Computed values

At the MACE-MPA-0 (machine-learned potential) level, AgCdHg₂Y₄ (space group R3̄m, no. 166) shows a C44 of 23.16 GPa, a ν (Hill average) of 0.309, an isotropic aggregate V_P of 3.489 km/s, a polycrystalline transverse sound velocity of 1.833 km/s and a Debye temperature from elastic constants of 207.2 K.

According to HSE06, ClCu₃S₃Te (space group R3m, no. 160) (-0.8% biaxial strain in the (0001) plane) has a calculated lowest direct band-gap energy E_dir of 1.968 eV.

At the PBE level, ordered Mg₀.₂₅Cd₀.₂₅Zn₀.₅O (space group Amm2, no. 38) (-2.4% biaxial strain in the (001) plane) (remark: doubtful) shows an ε_s of 9.5.

According to r2SCAN, Sr2Pt2Cd (space group Immm) (+4.5% shear strain between [100] and [010]) has a DOS near E_F (about ±0.2 eV) of 0.422 states/eV per atom, an elastic strain energy of 5.788 meV/atom and a τ_shear of 1.671 GPa.

According to MACE-MPA-0 (machine-learned potential), FeMnTi₂ (space group P4/mmm, no. 123) has a G_VRH of 83.45 GPa, a Hill-averaged Young's modulus of 216.4 GPa, a C11 of 333.9 GPa, a C12 of 96.09 GPa, a C13 of 97.52 GPa and a C33 of 348.4 GPa.

At the r2SCAN level, ordered ZnS₀.₅Se₀.₅ (space group P3m1, no. 156) (-3.6% biaxial strain in the (0001) plane) shows a V/N of 20.1 Å3/atom.

At the PBE level, La₂LuO₉Y₃ (space group Cm, no. 8) (-3% biaxial strain in the (100) plane, other dimensions held) (remark: doubtful) shows a directionally averaged hole effective mass (harmonic mean) of 3.997 m_0.

According to PET-OMat-S+D3(BJ) (machine-learned potential), ordered Mg₀.₅Zn₀.₅Si₀.₅Ge₀.₅O₃ (space group R3, no. 146) (+1.5% biaxial strain in the (0001) plane) has a V/N of 9.7 Å3/atom.

At the r2SCAN level, Mn₄O₅Pt (space group P2/m, no. 10) shows a magnetic moment of 0.02 μB/atom.

At the RPBE level, Co8Ge5Si3 (space group R3) (remark: doubtful: it includes the strain energy of another functional's geometry) shows a formation energy per atom of -0.23 eV/atom.

According to MACE-MPA-0 (machine-learned potential), CuInIr₄O₈ (space group F4̄3m, no. 216) has an isotropic aggregate V_P of 3.812 km/s, a polycrystalline transverse sound velocity of 1.094 km/s and a Debye temperature from elastic constants of 160.5 K.

According to PET-OMat-S (machine-learned potential), galena (lead monosulfide) (space group Fm3̄m, no. 225) (-1.5% uniaxial strain along [001]) has a V/N of 26.7 Å3/atom. Experiment gives unstrained PbS (Fm-3m) a volume of 25.91 Å³/atom (150 K, diffraction).

At the PBEsol level, ScInN2 (space group P4/mmm) (-1% uniaxial strain along [110]) shows a calculated lowest direct band-gap energy E_dir of 0.901 eV.

At the PBE level, Ba₃GeS₄ (space group Pm3̄m, no. 221) (on the lattice of Ba3SnS4) shows a calculated lowest direct band-gap energy E_dir of 1.399 eV.

At the vdW-DF-cx level, LiSbTe₂ (space group P3̄m1, no. 164) shows a lowest zone-center optical phonon frequency (negative if imaginary) of 68.32 cm^-1.

At the MACE-MPA-0 (machine-learned potential) level, RuIr (space group Pm-3m) shows a formation energy per atom of 0.59 eV/atom.

According to PBEsol, HfTaCrN3 (space group Imm2) (on the lattice of HfTaNbN3) has a DOS near E_F (about ±0.2 eV) of 0.407 states/eV per atom, a spin polarisation of the electronic states near the Fermi level of -4.33 % and a largest on-site spin moment of 1.967 μ_B.

According to MACE-MPA-0 (machine-learned potential), As₂In₃P (space group Pmm2, no. 25) (-2% biaxial strain in the (001) plane) (remark: without LO-TO splitting) has a highest optical phonon frequency at Γ of 314 cm^-1.

At the r2SCAN level, nickelous carbonate (NiCO₃) (space group R3̄c, no. 167) (+1% uniaxial strain along [11-20]) (remark: doubtful) shows a directionally averaged hole effective mass (harmonic mean) of 3.381 m_0.

According to PET-MAD-S 1.6 (machine-learned potential), ordered AlP₀.₃₇₅As₀.₂₅Sb₀.₃₇₅ (space group P3m1, no. 156) (remark: without LO-TO splitting) has a highest optical phonon frequency at Γ of 445 cm^-1.

At the LDA level, In3AlSb2As2 (space group C2) (remark: doubtful: the gap is so narrow that the bands may be crossed or inverted) shows a calculated lowest direct band-gap energy E_dir of 0.082 eV.

According to PBEsol, TaNbP2 (space group Imm2) (+3% uniaxial strain along [010]) has a calculated electronic band gap of 0.00 eV.

According to LDA, half-Heusler NiSbSc (space group F4̄3m, no. 216) has a ν (Hill average) of 0.244, an isotropic aggregate V_P of 5.686 km/s, a polycrystalline transverse sound velocity of 3.309 km/s and a Debye temperature from elastic constants of 418.4 K.

At the PET-OMAD-S (machine-learned potential) level, Al₇CuNb₂Ta (space group Cm, no. 8) (remark: without LO-TO splitting) shows a highest optical phonon frequency at Γ of 368 cm^-1.

At the PBE0 level, anatase titanium(IV) oxide shows a calculated electronic band gap of 4.26 eV. In experiments on it, the band gap is 3.2 eV (anatase, bulk value).

At the optB88-vdW level, CGe₅Pb₃Si₃ (space group P3m1, no. 156) shows a V/N of 25.4 Å3/atom.

At the PBE level, ordered Ge₁.₅Si₁.₅N₄ (space group R3, no. 146) (-0.5% biaxial strain in the (0001) plane) shows an elastic strain energy of 0.860 meV/atom and a direction-averaged in-plane stress σ_ip (positive for tension) of -2.500 GPa.

At the RPBE level, ordered In₀.₅Al₀.₅N (space group Cm, no. 8) shows a V/N of 13.4 Å3/atom.

At the PBE+U level, Li8Eu7Sn10 (space group Cmmm) shows a formation energy per atom of -0.52 eV/atom.

According to MACE-MPA-0 (machine-learned potential), Zr2Nb3CN4 (space group Immm) (-3% biaxial strain in the (001) plane, other dimensions held) has an elastic strain energy of 49.37 meV/atom and a direction-averaged in-plane stress σ_ip (positive for tension) of -24.48 GPa.

At the PBEsol level, ordered Mg₀.₂₅Zn₀.₇₅O (space group I4̄2m, no. 121) (+3% biaxial strain in the (001) plane, other dimensions held) shows an elastic strain energy of 16.10 meV/atom and a direction-averaged in-plane stress σ_ip (positive for tension) of 7.773 GPa.

At the PBE level, Ru3RhN (space group Pm-3m) shows a DOS near E_F (about ±0.2 eV) of 0.967 states/eV per atom, a G_VRH of 136.9 GPa, a Hill-averaged Young's modulus of 353.4 GPa, a C11 of 520.9 GPa, a C12 of 161.3 GPa and a C44 of 114.0 GPa.